Task: estimate the r2SCAN+D3(BJ) result for VW2S4 (space group C2/m).
Answer: formation energy -0.90 eV/atom

Q: What does LDA give for barium gallium tungsten oxide (Ba3Ga2WO9) (space group P-3m1) (remark: doubtful: it includes the strain energy of another functional's geometry)?
A: The formation energy is -2.84 eV/atom.

Task: estimate the HSE06 result for ordered ScSe0.5S0.5 (space group R3m).
Answer: formation energy -1.94 eV/atom

Task: estimate the r2SCAN+rVV10 result for Cs2CoS2F (space group P-3m1).
Answer: formation energy -1.46 eV/atom

Task: estimate the WC result for ScAgGaSn intermetallic (space group Pmmm) (remark: doubtful: it includes the strain energy of another functional's geometry).
Answer: formation energy -0.44 eV/atom

Task: estimate the vdW-DF-C09 result for LiLaS2 (space group R3m).
Answer: formation energy -1.95 eV/atom

Task: estimate the WC result for rubidium mercury gallium fluoride (RbHgGaF6) (space group P312) (remark: doubtful: it includes the strain energy of another functional's geometry).
Answer: formation energy -2.29 eV/atom

Task: estimate the PBEsol result for Ga5N2P3 (space group R3m).
Answer: formation energy -0.24 eV/atom

Task: estimate the optB88-vdW result for Au3Ag intermetallic (space group Cmmm).
Answer: formation energy -0.04 eV/atom

Task: estimate the PBEsol result for nickel zinc carbide (Ni6Zn2C) (space group Fm-3m).
Answer: formation energy -0.22 eV/atom

Task: estimate the LDA result for potassium calcium tantalum oxide (KCa2TaO5) (space group Immm).
Answer: formation energy -3.26 eV/atom

Task: estimate the PBEsol result for ScPtPdZn intermetallic (space group I-4m2).
Answer: formation energy -0.90 eV/atom

Task: estimate the optB88-vdW result for Cu3TaSe2STe (space group Cm).
Answer: formation energy -0.49 eV/atom

Task: estimate the r2SCAN+SOC result for tin nitride (Sn3N4) (space group Pnma) (remark: doubtful: it includes the strain energy of another functional's geometry).
Answer: formation energy 0.27 eV/atom

Q: What does PET-OMat-S (machine-learned potential) give for BaIBr (space group Pnma)?
A: The formation energy is -2.18 eV/atom.

Q: What does PBEsol give for hafnium niobium nitride (HfNbN2) (space group P-3m1)?
A: The formation energy is -1.56 eV/atom.

Q: What does TPSS give for cesium iridium sulfide (CsIrS2) (space group P63/mmc) (remark: doubtful: it includes the strain energy of another functional's geometry)?
A: The formation energy is -0.61 eV/atom.

Q: What does r2SCAN give for hexagonal Ge2Bi2Te5 (remark: doubtful: it includes the strain energy of another functional's geometry)?
A: The formation energy is -0.14 eV/atom.
In experiments on it, the formation enthalpy is -210 kJ/mol (powder, 298 K, EMF of concentration cells).

Task: estimate the RPA@r2SCAN result for calcium aluminum tantalum oxide (Ca2AlTaO6) (space group Fm-3m).
Answer: formation energy -3.32 eV/atom

Task: estimate the MACE-MPA-0 (machine-learned potential) result for Zr4CN3 (space group Pm-3m).
Answer: formation energy -1.58 eV/atom

Task: estimate the PBEsol result for Rh2CuGa intermetallic (space group Fm-3m).
Answer: formation energy -0.37 eV/atom

Task: estimate the r2SCAN result for cobalt tin silicide (Co2Sn2Si) (space group P-3m1).
Answer: formation energy 0.05 eV/atom

Q: What does PET-MAD-S 1.6 (machine-learned potential) give for cesium sodium silver selenide (CsNaAg2Se2) (space group P-3m1)?
A: The formation energy is -0.78 eV/atom.

Task: estimate the HSE06 result for TiHfCN (space group I-4m2).
Answer: formation energy -1.43 eV/atom

Task: estimate the PET-OMat-S (machine-learned potential) result for Mg3Zn2S3Se2 (space group R3m).
Answer: formation energy -1.13 eV/atom

Task: estimate the RPA@r2SCAN result for ZrAl2Ga (space group P4/mmm).
Answer: formation energy -0.50 eV/atom

Q: What does TM give for Sc3Zn2In intermetallic (space group P4/mmm) (remark: doubtful: it includes the strain energy of another functional's geometry)?
A: The formation energy is -0.42 eV/atom.

Task: estimate the rev-vdW-DF2 result for silver copper indium selenide (AgCuIn2Se4) (space group I-4) (remark: doubtful: it includes the strain energy of another functional's geometry).
Answer: formation energy -0.38 eV/atom

Q: What does HSE06 give for Pd3PtAg2S6 (space group P-3m1)?
A: The formation energy is -0.39 eV/atom.

Task: estimate the WC result for yttrium nitride (Y2N) (space group P-3m1).
Answer: formation energy -1.17 eV/atom

Q: What does r2SCAN give for Pb3SeTe2 (space group C2/c)?
A: The formation energy is -0.55 eV/atom.

Task: estimate the rev-vdW-DF2 result for ordered Ge0.625Si0.375 (space group R3m) (remark: doubtful: it includes the strain energy of another functional's geometry).
Answer: formation energy 0.03 eV/atom